Simulation summary

SrNiAgZn (R3m, no. 160); r2SCAN meta-GGA; E_form -0.1 eV per atom
Cd3Zn2S4Se (R3m, no. 160), -1.5% uniaxial strain along [11-20]; DFT-LDA; energy relative to the unstrained structure 0.936 meV atom⁻¹; applied uniaxial stress (σ > 0 for tension) -0.898 GPa
Ba2V2O7 (C2/m, no. 12); HSE06 hybrid DFT; calculated band gap 4.9 eV; vs measured: Ba2V2O7 (P-1): band gap = 3.09 eV (powder, UV-visible absorption edge)
BeZn3Cd2S4Se2 (P1); r2SCAN meta-GGA; electron effective mass 0.19 m₀
TaNbMoSi6 (P2, no. 3); PET-MAD-S 1.6 (machine-learned potential); E_form -0.5 eV per atom
Hf2N2Se (P63/mmc); HSE12; calculated band gap 1.7 eV
MnVFe10 (C2/m, no. 12); PET-OMat-S (machine-learned potential); Hill-averaged shear modulus G_H 83.74 GPa; E_Hill 212.5 GPa; max. Γ phonon freq. (computed cell) 309.4 cm⁻¹; mixing energy relative to MnFe5 and VFe5 in the Cmmm structure -8.643 meV atom⁻¹; Hill-averaged Poisson ratio 0.269; longitudinal wave speed c_L in a polycrystal 5.750 km/s
In3AlSb2As2 (Pmm2, no. 25); r²SCANh; average volume per atom 30 A^3/atom
CaAg4Sb2 (R-3m, no. 166); DFT-LDA; near-Fermi-level density of states (DOS, window half-width ≈ 0.2 eV) 0.171 states/eV per atom
TiB (P2_1/m, no. 11); r²SCAN+SOC; near-Fermi-level density of states (DOS, window half-width ≈ 0.4 eV) 0.516 states/eV per atom
Sc4GaPS2 (P2/m, no. 10); DFT (PBEsol); incompressibility 95 GPa
4H-Ge (P6_3/mmc, no. 194), -1.6% uniaxial strain along [11-20]; QSGW (remark: doubtful); calculated min. direct gap 0.871 eV
InTe (P-6m2); HSE06+D3(BJ) (remark: doubtful: it includes the strain energy of another functional's geometry); E_form -0.4 eV per atom; vs measured: InTe (I4/mcm): formation enthalpy = -71.2 kJ/mol (298.15 K, direct synthesis in a calorimetric bomb)
Sc6AlN7 (Immm, no. 71), -1.6% biaxial strain in the (001) plane; HSE12s; calculated min. direct gap 1.529 eV; energy relative to the unstrained structure 9.604 meV atom⁻¹; mean in-plane stress (negative in compression) -9.083 GPa
NaTiPoTe (R-3m); HSE06 hybrid DFT; maximum atom-resolved spin moment 0.912 Bohr magnetons
Fe2BiSbO8 (Immm, no. 71), +1.6% uniaxial strain along [100]; HSE06 hybrid DFT; avg. transverse strain ε_T -0.604 %
Sr2Sc2Si2PN5 (P1); DFT (PBEsol); elastic-constant Debye temperature T_D 494.2 K
Ba2Co3IrCu2 (Pm); r²SCAN+rVV10; near-Fermi-level density of states (DOS, window half-width ≈ 0.4 eV) 0.601 states/eV per atom; spin polarisation near the Fermi level -28.77 %; maximum atom-resolved spin moment 1.807 Bohr magnetons
NaLiCuPS4 (I-4, no. 82), +1.6% biaxial strain in the (001) plane; HISS; calculated band gap 3.6 eV
VPtSi (P6_3/mmc, no. 194); vdW-DF-cx (remark: doubtful: it includes the strain energy of another functional's geometry); E_form -0.5 eV per atom
ScAlF6 (Fm-3m, no. 225); QSGW; calculated min. direct gap 13.84 eV
FeNi2Te4 (C2/m, no. 12); N12; average volume per atom 19 A^3/atom
Y2Se3 (C2/m, no. 12), -1.5% biaxial strain in the (001) plane; r2SCAN meta-GGA; lowest optical phonon frequency at Γ (imaginary shown as negative) 78.68 cm⁻¹
Cs2K2ZnP2 (R-3m, no. 166), -0.75% biaxial strain in the (11-20) plane; WC; average volume per atom 37 A^3/atom
Sc3InAl2N6 (P-3m1), on the lattice of Sc3GaAl2N6; DD-RSH-CAM; calculated band gap 2.6 eV
AgAuSn2 (P4/mmm, no. 123), on the lattice of AgInSn2; HSE06 hybrid DFT (remark: without LO-TO splitting); ω_max(Γ) 74 cm⁻¹
LaPtCu4 (F-43m, no. 216); HSE06 hybrid DFT; Hill-averaged Poisson ratio 0.348; longitudinal wave speed c_L in a polycrystal 3.949 km/s; aggregate shear-wave velocity V_S 1.909 km/s; elastic-constant Debye temperature T_D 255.3 K
VCdI4 (C2/m, no. 12); r²SCAN+D3(BJ); a-axis length 15.41 Å; b 4.163 Å; length of lattice vector c 7.265 Å; mass per unit volume 5.409 g/cm^3; average nearest-neighbour interatomic distance 2.882 Å; lattice angle β of the conventional cell 117.9 °
KScO2 (P6_3/mmc, no. 194); DFT (PBEsol); lowest optical phonon frequency at Γ (imaginary shown as negative) 75.91 cm⁻¹; one-third of the trace of the high-frequency dielectric tensor 3.929; isotropically averaged refractive index n(λ → ∞) 1.982; signed birefringence (n_ε − n_ω) -0.177
Ni3PdC (Pm-3m, no. 221); r2SCAN meta-GGA; mass per unit volume 9.142 g/cm^3; average nearest-neighbour interatomic distance 2.040 Å; a-axis length 3.768 Å; average nearest-neighbor distance at the 2-coordinate Ni site 1.884 Å
YScAuAg (F-43m, no. 216); r2SCAN meta-GGA; near-Fermi-level density of states (DOS, window half-width ≈ 0.2 eV) 0.633 states/eV per atom; Fermi-surface average of v_F 4.671 10⁵ m/s; direction-averaged Drude plasma frequency 4.385 eV; orientationally averaged ρλ figure of merit 13.76 10⁻¹⁶ Ω m²
Mg3GeC2N6 (C2/m, no. 12); PET-OMAD-S (machine-learned potential); E_form -0.4 eV per atom